Within HSE06, K2PbSSe (P-1) is found to have a calculated widest band gap in the vicinity of the Fermi level of 1.745 eV and a calculated gap between the highest occupied and lowest unoccupied levels of 1.745 eV.

Ag on the Au site in Sr3Au2 (R-3) (on 1 of 12 sublattice sites) was studied in PBEsol, where its average DOS within approximately ±0.4 eV of the Fermi level equals 0.683 states/eV per atom.

Ag8In (I4/mmm) was studied in SevenNet-0 (machine-learned potential), where its polycrystalline shear modulus in the Voigt-Reuss-Hill approximation equals 13.98 GPa, its VRH Young's modulus equals 39.81 GPa, its C11 equals 108.7 GPa, its C12 equals 73.19 GPa, its C13 equals 79.92 GPa and its C33 equals 100.1 GPa.

Zr8C4O (P-4m2) was studied in HSE06, where its average DOS within approximately ±0.4 eV of the Fermi level equals 0.365 states/eV per atom.

Ba2TaS2Se2 (I4/mmm) was studied in PBEsol, where its average DOS within approximately ±0.4 eV of the Fermi level equals 0.371 states/eV per atom.

The (010) surface of Tl2Cu2HfSe4 (C2/m) (5.8 Å film) was studied in r²SCAN, where its E_surf equals 0.44 J/m².

Within r²SCAN, the (100) surface of Ca2MgSe3 (Immm) (8.1-Å-thick slab) is found to have an E_vac − E_VBM of 4.82 eV.

The (001) surface of orthorhombic UB2C (4.1-Å-thick slab) was studied in HSE06, where its work function equals 4.50 eV.

Within r²SCAN, Bi on the Sn site in a sheet of HfZrSnS6 (on 1 of 4 sublattice sites) is found to have a work function of 6.87 eV.

Within r²SCAN, As on the Si site in Ge8SiC (Imm2) (on 1 of 5 sublattice sites) is found to have an average DOS within approximately ±0.4 eV of the Fermi level of 0.105 states/eV per atom.

Neutral interstitial Pd in Pd2AuSe3 (P-3m1) (calculated in a cell of 36 atoms) was studied in HSE06, where its average DOS within approximately ±0.4 eV of the Fermi level equals 0.243 states/eV per atom.

A neutral Te-on-Bi antisite (site 3 of 4) in Bi4S3Te3 (Cm) (30-atom cell) was studied in PBEsol+D3(BJ) (remark: doubtful: the moment doesn't fit the electron count, so bands are partly filled on this k-mesh), where its cell spin magnetic moment equals 0.774 Bohr magnetons and its maximum atom-resolved spin moment equals 0.232 Bohr magnetons.

V3AsN (Cmcm) was studied in PBEsol, where its average DOS within approximately ±0.4 eV of the Fermi level equals 0.914 states/eV per atom.

Bi on the Te site in BeCu2SiTe4 (I-42m) (on 1 of 16 sublattice sites) was studied in r²SCAN (remark: doubtful), where its substitutional energy equals 1.23 eV.

As on the Te site (next to 3 Ta) in TaW3Se6Te2 (P3m1) (on 1 of 6 sublattice sites) was studied in HSE06+D3(BJ), where its substitutional energy equals 0.66 eV.

Within r²SCAN, the (100) surface of Ti2TaNi2Al5 (P4/mbm) (17.2-Å-thick slab) is found to have an E_surf of 1.73 J/m².

Within PBEsol, Nb substituting for Pd in L12 PdCu3 (Pm-3m) (1 in 8) is found to have a substitutional energy of 1.33 eV.

Neutral Ag on the Sb site in RbNaAgSb (P21/m) (calculated in a cell of 32 atoms) was studied in PBEsol+D3 (remark: doubtful), where its cell spin magnetic moment equals 0.189 Bohr magnetons and its maximum atom-resolved spin moment equals 0.025 Bohr magnetons.

The (100) surface of SrMnPdAs2 (I-4m2) (4.2-Å-thick slab) was studied in LDA+SOC, where its E_vac − E_VBM equals 4.67 eV.

Within PBEsol, Zr5TaGe4 (P4/m) is found to have an enthalpy of formation of -0.84 eV atom⁻¹.

MnFe2Ni (P4mm) was studied in r²SCAN (remark: doubtful: it includes the strain energy of another functional's geometry), where its enthalpy of formation equals 0.23 eV atom⁻¹.

A neutral Ba vacancy in Ba2ScTaO6 (P4/mmm) (30-atom cell) was studied in HSE06, where its calculated widest band gap in the vicinity of the Fermi level equals 1.465 eV, its calculated gap between the highest occupied and lowest unoccupied levels equals 0.000 eV, its cell spin magnetic moment equals 2 Bohr magnetons and its maximum atom-resolved spin moment equals 0.318 Bohr magnetons. Experiment gives undoped Ba2ScTaO6 (Fm-3m) a band gap of 4.66 eV (powder, diffuse reflectance).

Within HISS, Hf substituting for Sc in MgY2ScC (P4/mmm) (1 in 6) is found to have an average DOS within approximately ±0.4 eV of the Fermi level of 0.525 states/eV per atom.

Within r2SCAN+rVV10, a neutral K interstitial in K2CdSnS4 (C2) (32-atom cell) is found to have a calculated widest band gap in the vicinity of the Fermi level of 1.427 eV and a calculated gap between the highest occupied and lowest unoccupied levels of 0.259 eV. In experiments on undoped K2CdSnS4 (monoclinic), the band gap is 2.2 eV.

Within r²SCAN, the (0001) surface of V3N2 (R-3c) (4.7-Å-thick slab) is found to have an average DOS within approximately ±0.2 eV of the Fermi level of 1.248 states/eV per atom.

The (100) surface of RhAgTe4 (P2/m) (15.4 Å film) was studied in PBEsol+DMFT, where its largest screened d-shell local moment in the paramagnetic phase equals 0.022 Bohr magnetons, its highest instantaneous on-site magnetic moment of the d electrons equals 1.147 Bohr magnetons and its mass enhancement m*/m equals 1.009.

A neutral Ga vacancy defect in a sheet of RhGaSe3 (calculated in a cell of 20 atoms) was studied in PBEsol, where its E_vac − E_VBM equals 5.39 eV.

Neutral Se on the Ta site in TaNb2WSe8 (Pmm2) (48-atom simulation cell, with respect to the elemental phases) was studied in HSE06+D3(BJ) (remark: doubtful: it includes the strain energy of another functional's geometry), where its E_form equals 3.54 eV.

Within r²SCAN, Cd on the Cu site (site 2 of 4) in Cu3In2GaSe6 (C2) (on 1 of 6 sublattice sites) is found to have a lattice parameter a of 8.205 angstrom, a b of 11.66 angstrom, a c-axis length of 13.03 angstrom, an avg. dopant–NN distance (4 neighbors) of 2.669 angstrom and a relative change in volume per atom of 4.279 %.

O on the C site in Ti3SiCN (P-3m1) (on 1 of 8 sublattice sites) was studied in r²SCAN (remark: doubtful), where its substitutional energy equals -3.45 eV.

A slab model of the (0001) surface of Gd2O3 (approx. thickness 12 Å, S instead of the outermost O) was studied in PBEsol, where its magnetic moment equals 2.80 Bohr magnetons per atom.

Fe substituting for Ni in L12 MnNi3 (Pm-3m) (1 in 24) was studied in r²SCAN, where its lattice parameter a equals 3.557 angstrom, its avg. dopant–NN distance (12 neighbors) equals 2.531 angstrom and its relative change in volume per atom equals 0.745 %.